Computed values

Task: estimate the r2SCAN result for ScInCS in P2/m.
Answer: volume 16 Å³ per atom

Experiment gives unstrained HgS (F-43m) a volume of 25.05 Å³/atom (diffraction).
Task: estimate the sX-LDA result for beta-HgS in #216 (-2.4% uniaxial strain along [111]).
Answer: volume 25 Å³ per atom

Q: What does HSE06 give for InAlW$_2$S$_8$ in #12 (C2/m order with 100% unlike pairs)?
A: The volume is 20 Å³ per atom.

Experimentally, C6H12N2O4 (P-1) has a volume of 8.17 Å³/atom (120 K, diffraction).
Q: What does r2SCAN+D3(BJ) give for C$_6$H$_{12}$N$_2$O$_4$ in #2?
A: The volume is 8 Å³ per atom.

Task: estimate the r2SCAN result for Sn$_2$Au$_2$ScY in #156.
Answer: volume 23 Å³ per atom

In the lab, TiTe (P63/mmc) at ambient pressure shows a volume of 20.34 Å³/atom (diffraction).
Q: What does HSE06 give for NiAs-type TiTe (at 1.5 GPa)?
A: The volume is 20 Å³ per atom.

Experiment gives Sn (I4/mmm) a volume of 29.51 Å³/atom (diffraction).
Q: What does r2SCAN+rVV10 give for bct Sn in #139?
A: The volume is 27 Å³ per atom.

Task: estimate the r2SCAN result for RhCo$_3$Y$_2$B$_4$C$_2$ in #21.
Answer: volume 11 Å³ per atom

Task: estimate the HSE06 result for Ni$_9$FeMn$_2$ in #164.
Answer: volume 11 Å³ per atom

Task: estimate the PBEsol result for KRbC$_2$O$_2$ in #63.
Answer: volume 17 Å³ per atom

Q: What does SevenNet-l3i5 (machine-learned potential) give for Ti$_2$PbBaO$_6$ in #38 (remark: doubtful: it relaxed to a cell whose proportions differ from the given one's by over 8%)?
A: The volume is 14 Å³ per atom.

Q: What does r2SCAN give for Pt$_2$Pd$_3$RuSi$_3$ in #38?
A: The volume is 14 Å³ per atom.